{"compound": "Ag2Ga2SeS3", "space_group": "P1", "method": "DFT-PBEsol", "calculated band gap [eV]": 0.00}
{"compound": "orthorhombic ordered Mo0.25W0.75S2", "space_group": "Imm2, no. 44", "method": "DFT (LDA)", "mean atomic volume [Å³ per atom]": 16.9}
{"compound": "molybdic oxide", "system": "2D slab", "method": "GLLB-SC", "CBM effective mass [m0]": 0.64}
{"compound": "rock-salt niobium(IV) carbide", "system": "+0.75% (001) biaxial strain", "method": "MEAM (force field)", "mean atomic volume [Å³ per atom]": 12.0, "lab value": "unstrained NbC (Fm-3m): volume = 11.16 Å³/atom (diffraction)"}